Calculated properties

monoclinic Pt2PdZrSc2 [C2/c, #15] by DFT (PBEsol) → volume per atom 18 Å³ per atom
wurtzite BeO, sheared by +1.8% between the [11-20] and [0001] axes by r2SCAN meta-GGA → energy relative to the unstrained structure 1.022 meV/atom, tangential stress 2.638 GPa
rhombohedral SiBr3 [R-3, #148], under 1 GPa by r2SCAN+D3(BJ) → lowest optical phonon frequency at Γ (imaginary shown as negative) 35.23 cm-1
tetragonal Cu2Sc2Ba3O5S2 [I4/mmm, #139], -1.5% [001] uniaxial strain by HSE06 hybrid DFT → theoretical E_gap 3.0 eV [experiment: unstrained Cu2Sc2Ba3O5S2 (I4/mmm): band gap 3.27 eV (powder, diffuse reflectance)]
hexagonal Co3SnGe2 [P6/mmm, #191] by r2SCAN meta-GGA → ΔH_f -0.1 eV/atom
orthorhombic MgCs2I3Cl [Immm, #71] by r2SCAN+D4 → electron effective mass m* 0.45 m₀
tetragonal Al5RhRu4 [P4/mmm, #123] by r2SCAN-L → theoretical E_gap 0.0 eV
tetragonal NiCaGeSi2 [I4mm, #107] by PET-OMat-S (machine-learned potential) → elastic tensor component C44 47.57 GPa, ν_H 0.303, v_L (polycrystal) 5.624 km/s, transverse acoustic velocity v_T in polycrystalline form 2.988 km/s, Debye temperature from elastic constants 386.9 K
tetragonal Al4V2Y [I4/mmm, #139] by DFT-LDA → ΔH_f -0.4 eV/atom
tetragonal Pt3LuB [P4mm, #99] by r2SCAN+D3(BJ)-ATM → theoretical E_gap 0.0 eV
orthorhombic PtNiCo2La2As4 [C222, #21] by PBEsol+DMFT → largest long-lived d-shell local moment in the paramagnetic state 0.718 μB, largest unscreened (instantaneous) d-shell local moment 1.496 μB, effective mass enhancement 2.001
tetragonal SnMnSr2O6 [I4/m, #87], +2.4% (001) biaxial strain by r2SCAN+rVV10 → volume per atom 12 Å³ per atom
monoclinic AuLaSe2 [C2/m, #12], biaxially strained by -3% in the (001) plane, cell otherwise fixed by r2SCAN meta-GGA → energy relative to the unstrained structure 17.96 meV/atom, mean in-plane stress σ_∥ (positive = tensile) -3.338 GPa
orthorhombic PbSi4C [Imm2, #44], -2.4% [010] uniaxial strain by DFT-LDA → electronic DOS in a window of about ±0.2 eV centered on the Fermi energy 0.280 states/eV per atom, energy relative to the unstrained structure 4.410 meV/atom, σ_uniaxial (tensile > 0) -3.105 GPa
orthorhombic Ag2BaSiSe4 [I222, #23] by DFT (PBEsol) → Debye temperature from elastic constants 185.8 K
orthorhombic Ti2SrN3 [Immm, #71] by r2SCAN+SOC → volume per atom 13 Å³ per atom
RhNiMgIn [Pmmm] by RPA@r2SCAN (remark: doubtful: the cell and its end members may not have kept one structure) → ΔH_mix relative to RhNiMg2 (P4/mmm) and RhNiIn2 (P4/mmm) -64.52 meV/atom
rhombohedral TlZnAsSe [R3m, #160] by HSE06 hybrid DFT → volume per atom 27 Å³ per atom
Sr3Ca5As4 [C2], +1.12% shear strain between [010] and [001] by MACE-MPA-0+D3(BJ) (machine-learned potential) (remark: without LO-TO splitting) → highest Γ-point phonon frequency 205 cm-1
cubic GaAgFr2F6 [Fm-3m, #225], -0.75% (111) biaxial strain by DFT (PBEsol) → lowest optical phonon frequency at Γ (imaginary shown as negative) 57.64 cm-1
monoclinic BaAuNaSe2 [P2/c, #13] by DFT (PBEsol) → transverse acoustic velocity v_T in polycrystalline form 1.438 km/s, Debye temperature from elastic constants 156.2 K
WOCl4 [P-1] by rVV10 → ΔH_f -1.4 eV/atom [experiment: WOCl4 (tetragonal, I4): formation enthalpy -689 kJ/mol]
hexagonal Cs3BO3 [P63/m, #176] by DFT (PBEsol) → directional harmonic mean hole mass ⟨1/m_h*⟩⁻¹ 4.909 m₀, Hill shear modulus 4.47 GPa, VRH Young's modulus 11.71 GPa, elastic tensor component C11 16.69 GPa, elastic tensor component C12 9.05 GPa
hexagonal Co3Si [P63/mmc, #194], +2% (10-10) biaxial strain by DFT (PBEsol) (remark: without LO-TO splitting) → highest Γ-point phonon frequency 357 cm-1
tetragonal ordered Sc0.625Al0.375N [P4mm, #99] by r2SCAN meta-GGA (remark: doubtful) → electron effective mass m* 0.27 m₀
rhombohedral HgZn6S6Se [R3m, #160] by PET-OMat-S (machine-learned potential) (remark: without LO-TO splitting) → highest Γ-point phonon frequency 325 cm-1
SrZnOTe [P63mc], -0.75% biaxial strain in the (10-10) plane by HSE06 hybrid DFT → theoretical E_gap 2.9 eV
tetragonal GaNi3 [I4/mmm, #139] by HISS → electronic DOS in a window of about ±0.2 eV centered on the Fermi energy 0.440 states/eV per atom, mean Fermi speed 5.087 10⁵ m/s
monoclinic Zn3PbTeS3 [Pm, #6] by HSE06 hybrid DFT → ΔH_f -0.7 eV/atom
tetragonal ordered PbS0.4Se0.6 [I4/mmm, #139], +3% (001) biaxial strain by DSH+SOC → theoretical direct gap E_g,dir 0.343 eV
orthorhombic Re2TaTi [Pmmm, #47] by DFT-LDA → volume per atom 15 Å³ per atom
tetragonal SrLiP [P4/nmm, #129] by SOGGA (remark: without LO-TO splitting) → highest Γ-point phonon frequency 420 cm-1